Calculated properties

compound & space group & system & measured & theory & remark & result \\
\hline
cubic MgAg$_{2}$In & #225 & -3% strain applied along the [111] axis & - & PBE & doubtful: the k-mesh, or the interpolation on it, may be too coarse & density of states within about 0.2 eV of the Fermi energy 0.212 states/eV per atom; average Fermi velocity 13.71 10⁵ m/s \\
trigonal ordered Cd$_{0.5}$Zn$_{0.5}$Se & #156 & - & Cd0.5Zn0.5Se (alloy, F-43m): band gap = 2.1 eV (experimental value quoted from Adachi's 2009 compilation) & HSE06 & - & calculated energy gap 1.5 eV \\
trigonal ZrSi$_{3}$O$_{8}$ & #143 & +0.8% strain applied along the [0001] axis & - & HSE06@PBE & - & calculated E$_{g}$^dir 6.771 eV \\
AgNCO & R3m & - & - & LDA & doubtful: it relaxed to a cell whose proportions differ from the given one's by over 8% & volume per atom 13 Å3/atom \\